Calculated properties

crystal	symmetry	case	functional	remark	result	expt.
GePb2	I-4m2, tetragonal	-	r²SCAN+rVV10	-	E_f 0.3 eV/atom	-
Li2TaNbO6	R-3	-	DFT-LDA	doubtful: it includes the strain energy of another functional's geometry	E_f -3.0 eV/atom	-
CSiO4	P-3m1, trigonal	-	DFT (PBEsol)	-	calculated band gap E_g 2.0 eV	-
RhSn	P213	+0.5% uniaxial strain along [110]	r2SCAN meta-GGA	-	volume 17 Å3/atom	unstrained RhSn (P213): volume = 16.90 Å³/atom (diffraction)
CuLi2Sb	F-43m, cubic	-	r²SCAN+D4	-	calculated band gap E_g 0.8 eV	-
SnCdO2	I4mm, tetragonal	constrained to the MgSnO2 lattice	PBEsol+D3(BJ)	-	calculated band gap E_g 0.9 eV	-
W4Ni2C	Fd-3m	-	DFT (PBE)	-	E_f -0.1 eV/atom	-
Ga4PtRhLi2	R-3m, rhombohedral	+2% biaxial strain parallel to (0001)	CHGNet 0.3.0 (machine-learned potential)	-	energy difference ΔE with respect to the unstrained lattice 2.786 meV atom⁻¹; avg. in-plane stress (+ = tension) 1.321 GPa	-
GaCuBr4	C2/m, monoclinic	-	DFT-LDA	-	effective mass of electrons 0.89 m0	-
ZnSnO2	Imma	-	PBE+D3(BJ)	-	volume 17 Å3/atom	-
NiAg2Al5	Pmm2	-	PET-OMat-S (machine-learned potential)	-	E_f -0.1 eV/atom	-
Nb3Ta3CN5	P4mm, tetragonal	-	AM05	doubtful: it includes the strain energy of another functional's geometry	E_f -1.2 eV/atom	-
Ge2Ga2Te5	P-3m1, trigonal	+1% biaxial strain parallel to (0001)	r²SCAN+rVV10	-	ε_zz (z normal to the (0001) plane) -0.920 %	-
NbTaCN	P3m1, trigonal	-	DFT (PBE)	-	volume 11 Å3/atom	-
AlInP2	P3m1, trigonal	constrained to the InAlAs2 lattice	HSE06@PBE	-	calculated band gap E_g 1.7 eV	In0.5Al0.5P (zincblende random alloy, F-43m): smallest direct gap = 2.6 eV (film, low-temperature optical absorption)
Al2AsBr	Cm	-	PBE+D3(BJ)	-	E_f -0.3 eV/atom	-